compound	space group	system	expt.	method	result
orthorhombic MgWMo2Se6	Cmcm, orthorhombic	-	-	r²SCAN+rVV10	magnetic moment 0.00 μB/atom
MnNbS2	R3m	-	-	r²SCAN	bulk modulus B 113 GPa
cubic Mn2Sn	Fm-3m, cubic	-	Mn2Sn (P63/mmc): volume = 15.48 Å³/atom (diffraction)	r²SCAN+rVV10	mean atomic volume 21.5 Å3/atom
monoclinic ZnNi2GeO5	P21/m, monoclinic	-	-	PET-OMat, harmonic, on a structure that the potential relaxed and DFT didn't	lowest zone-center optical phonon frequency (MLIP, imaginary shown as negative) 67 1/cm; highest zone-centre mode wavenumber from an ML force field neglecting LO/TO splitting 660 1/cm; lowest phonon frequency at cell-doubling wavevectors from a machine-learning potential (negative if imaginary) 33 1/cm; MLIP minimum phonon frequency ω_min (negative if imaginary, otherwise 0) 0 1/cm; highest phonon frequency from a machine-learned interatomic potential 670 1/cm; MLIP-predicted mean phonon wavenumber 345 1/cm
orthorhombic Cr5O12	Pbcn, orthorhombic	-	-	r²SCAN+U	largest local moment 2.27 μ_B; net magnetization 0.00 T; lowest energy among non-FM spin configurations, referenced to FM -20 meV per magnetic atom
rock salt calcium telluride	-	-	-	diffusion Monte Carlo on cohesion (with LDA's fixed nodes, against r²SCAN)	cohesive energy correction ΔE_coh from diffusion quantum Monte Carlo -0.06 eV/atom
rhombohedral vanadium monotelluride (VTe)	R-3m, rhombohedral	-	-	r²SCAN+rVV10	largest local moment 2.59 μ_B; net magnetization 0.00 T; lowest energy among non-FM spin configurations, referenced to FM -140.9 meV per magnetic atom
triclinic NiGe2O5	P-1, triclinic	-	-	HSE06	largest local moment 1.71 μ_B; net magnetization 0.00 T; lowest energy among non-FM spin configurations, referenced to FM -2 meV per magnetic atom
rhombohedral CuTi2N3	R-3m, rhombohedral	spin polarisation off	-	r²SCAN	mean atomic volume 10.8 Å3/atom
hexagonal NbMoN2	P-6m2, hexagonal	-	-	r²SCAN	E_f -0.85 eV/atom
Pd6Sn2Ge	P-6	-	-	r²SCAN	first-step sulfur uptake by weight of starting material 13.5 %
trigonal MnNi2Al3(11-21) surface	P-3m1, trigonal	-	-	r²SCAN	electron work function 4.08 eV
VSe2	P-3m1	(0001) surface	VSe2 (P-3m1): work function = 5 eV (film, 1 layer, 300 K, synchrotron photoemission)	LDA	electron work function 5.28 eV
tetragonal BaGdO	I4/mmm, tetragonal	-	-	r²SCAN	largest local moment 6.91 μ_B; net magnetization 0.04 T; magnitude of the spin polarization at the Fermi level 48 %
cubic YMgCo4	F-43m, cubic	-	-	r²SCAN	E_f -0.07 eV/atom
tetragonal Bi2Mg8Te5	I-4m2, tetragonal	-	-	r²SCAN+rVV10	magnetic moment 0.00 μB/atom